| compound | symmetry | case | method | remark | result | measured |
|---|---|---|---|---|---|---|
| SnGeSi2O8 | Pm | uniaxial strain ε = +1.6% along [001] | r²SCAN | - | reciprocal of the direction-averaged inverse hole effective mass 1.457 mₑ; ΔE vs. the undeformed cell 1.684 meV per atom; uniaxial stress (tension positive) 3.932 GPa | - |
| ZrTiO4 | P-4m2 | - | SevenNet-l3i5 (machine-learned potential) | - | average volume per atom 10.9 A^3/atom | - |
| delta-H3AlO3 | - | (001) plane strained biaxially by -2% | MACE-MPA-0 (machine-learned potential) | - | ΔE vs. the undeformed cell 4.710 meV per atom; mean in-plane stress (negative in compression) -5.723 GPa | - |
| ScGaN2 | R-3m | uniaxial [11-20] strain of +3%, laterally clamped | LDA | - | electron effective mass 0.51 mₑ | - |
| Pt3SSe5 | - | sheet, on the lattice of Sn3SSe5 | HSE | - | calculated lowest direct bandgap 1.966 eV | - |
| tetragonal Mn2Sb | P4/nmm | +3% uniaxial strain along [001], other dimensions held | PET-OMat-S (machine-learned potential) | - | ΔE vs. the undeformed cell 7.673 meV per atom; uniaxial stress (tension positive) 4.344 GPa | - |
| CrTiNbN3 | P-3m1 | uniaxial [0001] strain of +3.6%, laterally clamped | GGA-PBEsol | doubtful | ΔE vs. the undeformed cell 14.46 meV per atom | - |
| cubic SrTiO3 | Pm-3m | - | GGA-PBEsol | without LO-TO splitting | maximum zone-center phonon frequency (no LO-TO splitting) 533 1/cm | highest zone-centre phonon 546 cm⁻¹ (cubic perovskite, earlier experimental reports) |
| Nb2CN | Pmm2 | (100) plane strained biaxially by -1% | GGA-PBE | - | unit-cell parameter a 2.878 angstrom; b-axis length 2.984 angstrom; unit-cell parameter c 5.151 angstrom; density 7.952 g/cm³; mean nearest-neighbour distance 2.235 angstrom; shortest N nearest-neighbour distance 2.241 angstrom | - |
| InLiO | P4/mmm | (110) plane strained biaxially by +4.5% | GGA-PBEsol | - | DOS near E_F (about ±0.2 eV) 0.173 states/eV per atom; mean magnitude of the group velocity on the Fermi surface 6.714 10⁵ m/s; ΔE vs. the undeformed cell 21.73 meV per atom; mean in-plane stress (negative in compression) 5.830 GPa | - |
| MoNbN2 | P-6m2 | -1.6% uniaxial strain along [0001] | GGA-PBE | - | DOS near E_F (about ±0.2 eV) 0.446 states/eV per atom; mean magnitude of the group velocity on the Fermi surface 4.045 10⁵ m/s; ΔE vs. the undeformed cell 4.555 meV per atom; uniaxial stress (tension positive) -8.593 GPa | - |
| Al2PAs | R3m | +3% biaxial strain in the (0001) plane | PET-OMat-S (machine-learned potential) | - | average volume per atom 23.2 A^3/atom | - |
| wurtzite ZnSe | P63mc | - | HSE06@PBE | - | calculated band-gap energy 2.40 eV | band gap 2.8 eV (wurtzite, 300 K, direct) |
| Hf2ZrTiO8 | Cm | - | r²SCAN | - | shortest Ti nearest-neighbour distance 1.934 angstrom; longest Ti–neighbour distance in the first coordination sphere 2.021 angstrom | - |
| tetragonal WSi2 | I4/mmm | (001) plane strained biaxially by -1.5% | GGA-PBE | without LO-TO splitting | maximum zone-center phonon frequency (no LO-TO splitting) 431 1/cm | WSi2 (I4/mmm): highest zone-centre phonon 450 cm⁻¹ (film, Raman scattering) |
| B2 CoTi | Pm-3m | - | revPBE | - | average volume per atom 13.6 A^3/atom | - |